DFT results

the learned potential PET-MAD, at its own relaxed structure and not DFT's predicts that TiF₄ in P4̄2₁m has a volume V after geometry optimisation with a machine-learned force field of 12.99 Å^3/atom, a MLIP formation energy (MLIP-relaxed structures) of -3.627 eV per atom and a MLIP energy above competing phases (MLIP-relaxed structures) of -556 meV atom⁻¹. When TiF4 (Pnma) is measured, the formation enthalpy is -1649 kJ/mol (298 K, fluorine bomb calorimetry).
the learned potential PET-OMATPES, at its own relaxed structure and not DFT's gives CoWN₂ in P6₃/mmc a volume V after geometry optimisation with a machine-learned force field of 11.27 Å^3/atom, a MLIP formation energy (MLIP-relaxed structures) of -0.166 eV per atom and a MLIP energy above competing phases (MLIP-relaxed structures) of 147 meV atom⁻¹.
the learned potential PET-OMATPES, at its own relaxed structure and not DFT's gives Ba₂NiAs₂ in Pnma a volume V after geometry optimisation with a machine-learned force field of 30.32 Å^3/atom, a MLIP formation energy (MLIP-relaxed structures) of -0.848 eV per atom and a MLIP energy above competing phases (MLIP-relaxed structures) of 265 meV atom⁻¹.
the learned potential PET-MAD, at its own relaxed structure and not DFT's predicts that LiYC₂O₆ in I4̄2d has a volume V after geometry optimisation with a machine-learned force field of 11.85 Å^3/atom, a MLIP formation energy (MLIP-relaxed structures) of -2.240 eV per atom and a MLIP energy above competing phases (MLIP-relaxed structures) of 79 meV atom⁻¹.
the learned potential PET-MAD, at its own relaxed structure and not DFT's predicts that CuF in P3₁21 has a volume V after geometry optimisation with a machine-learned force field of 12.48 Å^3/atom, a MLIP formation energy (MLIP-relaxed structures) of -1.130 eV per atom and a MLIP energy above competing phases (MLIP-relaxed structures) of 146 meV atom⁻¹.
the learned potential PET-OMATPES, at its own relaxed structure and not DFT's gives EuHfSb in I4/mmm a volume V after geometry optimisation with a machine-learned force field of 27.27 Å^3/atom, a MLIP formation energy (MLIP-relaxed structures) of -0.786 eV per atom and a MLIP energy above competing phases (MLIP-relaxed structures) of 134 meV atom⁻¹.
the learned potential PET-MAD, at its own relaxed structure and not DFT's gives NaAgO₂ in P2₁/c a volume V after geometry optimisation with a machine-learned force field of 12.34 Å^3/atom, a MLIP formation energy (MLIP-relaxed structures) of -0.834 eV per atom and a MLIP energy above competing phases (MLIP-relaxed structures) of -85 meV atom⁻¹.
the learned potential PET-OMat, at its own relaxed structure and not DFT's predicts that BaNi₂Al in Cmme has a volume V after geometry optimisation with a machine-learned force field of 24.25 Å^3/atom, a MLIP formation energy (MLIP-relaxed structures) of -0.341 eV per atom and a MLIP energy above competing phases (MLIP-relaxed structures) of 52 meV atom⁻¹.
the learned potential PET-MAD, at its own relaxed structure and not DFT's predicts that GaTa3N6 in Cmc21 has a volume V after geometry optimisation with a machine-learned force field of 10.59 Å^3/atom, a MLIP formation energy (MLIP-relaxed structures) of -1.006 eV per atom and a MLIP energy above competing phases (MLIP-relaxed structures) of 139 meV atom⁻¹.
the learned potential PET-MAD, at its own relaxed structure and not DFT's predicts that CuAg2P in P1 has a volume V after geometry optimisation with a machine-learned force field of 16.27 Å^3/atom, a MLIP formation energy (MLIP-relaxed structures) of -0.013 eV per atom and a MLIP energy above competing phases (MLIP-relaxed structures) of 51 meV atom⁻¹.
the learned potential PET-MAD, at its own relaxed structure and not DFT's predicts that SrAlO2F in P-1 has a volume V after geometry optimisation with a machine-learned force field of 12.88 Å^3/atom, a MLIP formation energy (MLIP-relaxed structures) of -3.499 eV per atom and a MLIP energy above competing phases (MLIP-relaxed structures) of 125 meV atom⁻¹.
the learned potential PET-MAD, at its own relaxed structure and not DFT's predicts that LaHfSbO₅ in Cmcm has a volume V after geometry optimisation with a machine-learned force field of 15.47 Å^3/atom, a MLIP formation energy (MLIP-relaxed structures) of -3.005 eV per atom and a MLIP energy above competing phases (MLIP-relaxed structures) of 91 meV atom⁻¹.
the learned potential PET-OMATPES, at its own relaxed structure and not DFT's predicts that KNiN in P4₂/mmc has a volume V after geometry optimisation with a machine-learned force field of 17.95 Å^3/atom, a MLIP formation energy (MLIP-relaxed structures) of 0.004 eV per atom and a MLIP energy above competing phases (MLIP-relaxed structures) of 154 meV atom⁻¹.
the learned potential PET-MAD, at its own relaxed structure and not DFT's gives PtGe2As4 in P2/m a volume V after geometry optimisation with a machine-learned force field of 22.31 Å^3/atom, a MLIP formation energy (MLIP-relaxed structures) of -0.219 eV per atom and a MLIP energy above competing phases (MLIP-relaxed structures) of 61 meV atom⁻¹.
the learned potential PET-OMATPES, at its own relaxed structure and not DFT's predicts that Nb₄Co₉Si₄ in P2₁/m has a volume V after geometry optimisation with a machine-learned force field of 12.69 Å^3/atom, a MLIP formation energy (MLIP-relaxed structures) of -0.384 eV per atom and a MLIP energy above competing phases (MLIP-relaxed structures) of 93 meV atom⁻¹.
the learned potential PET-MAD, at its own relaxed structure and not DFT's gives Mg₃TeO₅ in P2₁ a volume V after geometry optimisation with a machine-learned force field of 12.47 Å^3/atom, a MLIP formation energy (MLIP-relaxed structures) of -2.304 eV per atom and a MLIP energy above competing phases (MLIP-relaxed structures) of 79 meV atom⁻¹.
the learned potential PET-MAD, at its own relaxed structure and not DFT's predicts that InW3O9 in P1 has a volume V after geometry optimisation with a machine-learned force field of 13.94 Å^3/atom, a MLIP formation energy (MLIP-relaxed structures) of -2.177 eV per atom and a MLIP energy above competing phases (MLIP-relaxed structures) of 4 meV atom⁻¹.
the learned potential PET-OMATPES, at its own relaxed structure and not DFT's predicts that MgCoCuZn₂As₃ in P1 has a volume V after geometry optimisation with a machine-learned force field of 16.35 Å^3/atom, a MLIP formation energy (MLIP-relaxed structures) of -0.228 eV per atom and a MLIP energy above competing phases (MLIP-relaxed structures) of 113 meV atom⁻¹.
the learned potential PET-MAD, at its own relaxed structure and not DFT's gives Pd₂Si in Fm3̄m a volume V after geometry optimisation with a machine-learned force field of 15.22 Å^3/atom, a MLIP formation energy (MLIP-relaxed structures) of -0.658 eV per atom and a MLIP energy above competing phases (MLIP-relaxed structures) of 32 meV atom⁻¹. Experiment gives Pd2Si (P-62m) a formation enthalpy of -240.2 kJ/mol. Experiment gives Pd2Si (P-62m) a volume of 13.94 Å³/atom (diffraction).
the learned potential PET-OMATPES, at its own relaxed structure and not DFT's gives NiZrN₂ in Cmcm a volume V after geometry optimisation with a machine-learned force field of 10.89 Å^3/atom, a MLIP formation energy (MLIP-relaxed structures) of -0.940 eV per atom and a MLIP energy above competing phases (MLIP-relaxed structures) of 122 meV atom⁻¹.
the learned potential PET-MAD, at its own relaxed structure and not DFT's gives Sr₂TiSiO₆ in Pnma a volume V after geometry optimisation with a machine-learned force field of 13.24 Å^3/atom, a MLIP formation energy (MLIP-relaxed structures) of -3.280 eV per atom and a MLIP energy above competing phases (MLIP-relaxed structures) of 100 meV atom⁻¹.
the learned potential PET-OMATPES, at its own relaxed structure and not DFT's predicts that GdIn2O4 in Pbam has a volume V after geometry optimisation with a machine-learned force field of 15.52 Å^3/atom, a MLIP formation energy (MLIP-relaxed structures) of -2.307 eV per atom and a MLIP energy above competing phases (MLIP-relaxed structures) of 120 meV atom⁻¹.
the learned potential PET-OMATPES, at its own relaxed structure and not DFT's gives Ag₄HfV₄O₁₄ in R3̄ a volume V after geometry optimisation with a machine-learned force field of 17.96 Å^3/atom, a MLIP formation energy (MLIP-relaxed structures) of -2.014 eV per atom and a MLIP energy above competing phases (MLIP-relaxed structures) of 56 meV atom⁻¹.
the learned potential PET-OMATPES, at its own relaxed structure and not DFT's gives FeGa in Pm3̄m a volume V after geometry optimisation with a machine-learned force field of 12.62 Å^3/atom, a MLIP formation energy (MLIP-relaxed structures) of 0.092 eV per atom and a MLIP energy above competing phases (MLIP-relaxed structures) of 212 meV atom⁻¹. Experimentally, FeGa (R-3m) has a volume of 13.33 Å³/atom (diffraction).